{"formula": "rutile VO2", "sg": "P42/mnm", "xc": "PBE", "atomic volume [Å^3/atom]": 10.0, "expt.": "volume = 9.77 Å³/atom (diffraction)"}
{"formula": "GdN", "sg": "Fm-3m", "case": "under an applied pressure of 4 GPa", "xc": "r²SCAN", "density of states within about 0.2 eV of the Fermi energy [states/eV per atom]": 0.032, "spin polarization ratio near the Fermi energy [%]": 99.84, "maximum spin magnetic moment on a single atom [μ_B]": 6.791, "expt.": "GdN (Fm-3m): ordered moment = 7 μB (film, 79.4 nm, for Gd, SQUID saturation magnetisation)"}
{"formula": "ordered ZnSe0.5Te0.5", "sg": "R3m", "xc": "B3LYP", "computed bandgap [eV]": 1.72, "expt.": "ZnSe0.5Te0.5 (alloy, F-43m): band gap = 2.3 eV"}
{"formula": "Te", "sg": "Pm-3m", "case": "[110] axis strained uniaxially by -1%", "xc": "rSCAN", "atomic volume [Å^3/atom]": 32.3, "expt.": "unstrained Te (P3121): volume = 33.99 Å³/atom (diffraction)"}
{"formula": "Rh4FeCrGe2", "sg": "R-3m", "xc": "r²SCAN", "net magnetic moment μ [Bohr magnetons per atom]": 1.14}
{"formula": "Ca2AsVO6", "sg": "Cmc21", "xc": "r²SCAN", "maximum spin magnetic moment on a single atom [μ_B]": 1.780}
{"formula": "CrVO4-type TiSiO4", "xc": "r²SCAN", "remark": "doubtful: it includes the strain energy of another functional's geometry", "formation enthalpy [eV per atom]": -2.98}
{"formula": "ZnSiN2", "sg": "P-6m2", "xc": "LDA", "wavenumber of the lowest-lying optical phonon at the Brillouin zone centre (negative if imaginary) [cm^-1]": -234.6}